First-principles data

GGA-PBEsol predicts that ordered Hg0.2Zn0.8S0.4Te0.6(0 1 0) surface (space group No. 8) (film 6.2 angstroms in thickness) has a theoretical band gap of 1.64 eV.

TASK gives Zr3In2Al (space group P4/mmm) a density of states within about 0.4 eV of the Fermi level of 0.545 states/eV per atom.

As measured, YInO3 (P63cm) has a band gap of 3.8 eV (powder, diffuse reflectance edge). PBEsol+U predicts that h-yttrium indate has a theoretical widest gap near the Fermi level of 2.171 eV and a theoretical gap between filled and empty levels of 2.171 eV.

HSE gives the Ga_Cd defect (site 4 of 4) in MgCd2S3 (magnesium cadmium sulfide) (space group No. 8) (1 in every 12 substituted) a theoretical widest gap near the Fermi level of 2.518 eV and a theoretical gap between filled and empty levels of 0.000 eV.

r²SCAN predicts that beta-BFO(1 0 0) surface (film 11.1 angstroms in thickness) (remark: not the ground state) has a surface energy of 0.72 J/m².

HSE predicts that the Si_Bi defect in Ba2LuBiO6 (barium lutetium bismuth oxide) (space group No. 12) (1 in every 4 substituted) has a theoretical widest gap near the Fermi level of 2.439 eV, a theoretical gap between filled and empty levels of 0.792 eV, a net spin moment of the cell of 1 μB and a largest spin moment on one atom of 0.238 μB.

HSE predicts that ordered Cd0.25Zn0.75Se0.75Te0.25(11-20) surface (space group No. 156) (film 4.1 angstroms in thickness) has a mean distance to the nearest neighbour of 2.439 Å, a distance between the film's outermost nuclei of 3.172 Å and a shortest distance between two atoms of 2.382 Å.

HSE predicts that RbK2Ag3C6 (rubidium potassium silver carbide) (space group No. 12) (remark: doubtful: it includes the strain energy of another functional's geometry) has an energy of mixing from KAgC2 and RbAgC2 in the P4/mmm structure of 2.715 meV/atom.

r²SCAN gives LaCoBC (space group No. 129) a density of states within about 0.4 eV of the Fermi level of 0.674 states/eV per atom, a spin polarisation near the Fermi level of -63.88 % and a largest spin moment on one atom of 1.064 μB.

As measured, CoPt (phase not stated) has a band gap of 0 eV (metallic, no gap). DFT-LDA predicts that L10 CoPt has a theoretical band gap of 0.00 eV.

GGA-PBEsol gives a (1 1 0) slab of Mg4La2PtAg intermetallic (space group No. 38) (film 7.8 angstroms in thickness) a density of states within about 0.2 eV of the Fermi level of 0.777 states/eV per atom.

r2SCAN+SOC predicts that the Na_Hf defect (4-fold site) in Hf3Ge2 (hafnium germanide) (space group No. 127) (1 in every 18 substituted) (remark: doubtful: it includes the strain energy of another functional's geometry) has a substitution energy of 2.22 eV.

HISS gives A-gadolinium(III) oxide(11-20) surface (film 7.4 angstroms in thickness) a net magnetic moment of 2.80 μB per atom.

HSE12s+SOC gives a (1 1 0) slab of Ta3MoSi2 (tantalum molybdenum silicide) (space group No. 42) (film 4.3 angstroms in thickness) a work function of 4.03 eV.

r2SCAN+SOC gives the neutral V_Sr defect in SrRuGe3 (strontium ruthenium germanide) (space group No. 194) (supercell of 30 atoms) a density of states within about 0.4 eV of the Fermi level of 0.433 states/eV per atom.

HSE predicts that the (110) surface of BaAgInP2 (space group C2/m) (8.1 Å film) has a surface energy of 0.52 J/m².